Calculated properties

Q: What does r2SCAN give for the (001) surface of Sr2Cu(AsO4)2 (C2/m) (ending in O over O and Sr, from the bulk band edges)?
A: The ionization energy is 6.4 eV.

Q: What does r2SCAN+rVV10 give for the (010) surface of Cs4MnAs2S8 (P-1) (ending in Cs over S, from the bulk band edges)?
A: The electron affinity (EA) is 2.3 eV.

Task: estimate the DD-RSH-CAM result for an O interstitial (Oᵢ) in γ-YPS (remark: further charges may be stable).
Answer: (+1/+2) thermodynamic transition level above the valence band edge 2.04 eV, (+1/+2) thermodynamic transition level below the conduction band edge 6.69 eV, (0/+1) thermodynamic transition level above the valence band edge 2.40 eV, donor ionization energy (0/+1) 6.34 eV, (-2/0) thermodynamic transition level above the valence band edge 4.45 eV and (-2/0) thermodynamic transition level below the conduction band edge 4.29 eV

Task: estimate the r2SCAN with HSE06 band edges result for a praseodymium-for-copper substitution in stannite-type Cu2ZnGeSe4 (at the allowed chemical potentials that minimize its formation energy) (remark: further charges may be stable).
Answer: defect formation energy E^f for a mid-gap Fermi level 2.92 eV

Q: What does HSE06 give for a Te-on-Ba antisite defect (Te_Ba) in triclinic Ba₂P₂TeO₉ (P1̄) (remark: further charges may be stable)?
A: The (0/+2) thermodynamic transition level above the valence band edge is 2.63 eV, the (0/+2) thermodynamic transition level below the conduction band edge is 2.53 eV, the acceptor ionization energy (-1/0) is 3.72 eV, the (-1/0) thermodynamic transition level below the conduction band edge is 1.44 eV, the (-2/-1) thermodynamic transition level above the valence band edge is 4.11 eV and the (-2/-1) thermodynamic transition level below the conduction band edge is 1.05 eV.

Q: What does r2SCAN with HSE06 band edges give for a vacant B site (Va_B) in orthorhombic MgSi₂B₁₂ (Pnma) (Wyckoff site 4c, atomic coordinates 0.35, 0.25, 0.35)?
A: The emission FWHM at 300 K for hole capture in charge state -1 is 0.33 eV.

Q: What does r2SCAN+U give for a (011)-oriented surface of orthorhombic FeAlF₅ (Immm) (F termination above Fe, from the bulk band edges)?
A: The electron affinity (EA) is 1.8 eV.

Task: estimate the HSE06 result for the (10-11) surface of Na2Mn3Cl8 (R-3m) (ending in Cl over Cl and 2 Mn, from the bulk band edges).
Answer: electron affinity (EA) 2.7 eV

Q: What does r2SCAN+rVV10 give for Pb2CdI6 (P-31m)?
A: The E_exfol is 11.2 meV/Å^2, the exfoliation energy E_exf is 65 meV atom⁻¹ and the exfoliation energy from a more stable stacking is 11.5 meV/Å^2.

Q: What does r2SCAN with HSE06 band edges give for a P-on-S substitution (P_S) in orthorhombic silver tetrathioarsenate (Pmn2₁) (4b (0.23, 0.66, 0.58)) (remark: further charges may be stable)?
A: The acceptor ionization energy (-1/0) is 0.98 eV and the (-1/0) thermodynamic transition level below the conduction band edge is 0.58 eV.

Q: What does r2SCAN give for a neutral vacant Se site (Va_Se) in parkerite-type Rh₃Bi₂Se₂ (selenium chemical potential at its upper limit)?
A: The ΔE_f is 2.6 eV.

Task: estimate the r2SCAN result for a (110)-oriented surface of orthorhombic tin(IV) oxide (Pbcn) (O termination above Sn, O and O, from the bulk band edges).
Answer: ionization energy 7.8 eV
Measurements on SnO2 (rutile, P42/mnm) find an ionisation energy of 8.5 eV.

Q: What does r2SCAN with HSE06 band edges give for a F-on-O substitution (F_O) in monoclinic Sr₂P₆O₁₇ (P2₁) (2a site (0.23, 0.98, 0.04), most favorable growth conditions for the defect)?
A: The E_f(q = +1, E_F = E_VBM) is -2.73 eV, the E_f(q = 0, E_F = E_VBM) is 2.09 eV and the E_f(q = -1, E_F = E_VBM) is 5.73 eV.

Task: estimate the r2SCAN result for a (001)-oriented surface of orthorhombic La₆Mg₅Ga (Cmmm) (a half-occupied layer of Mg termination above 3 La).
Answer: mean tensile surface stress (τ_11 + τ_22)/2 0.9 N/m

Task: estimate the r2SCAN result for a (101)-oriented surface of tetragonal dipotassium pentafluoroaluminate (P4/mmm) (a half-occupied layer of KF termination above 2 F).
Answer: surface energy per unit area 0.4 J m⁻²

Q: What does r2SCAN with HSE06 band edges give for a vacant Al site (Va_Al) in cubic aluminium nitride (Fm3̄m) (growth conditions most conducive to defect formation) (remark: further charges may be stable)?
A: The E_f(q = -2, E_F = E_VBM) is 8.32 eV and the E_f(q = -3, E_F = E_VBM) is 9.45 eV.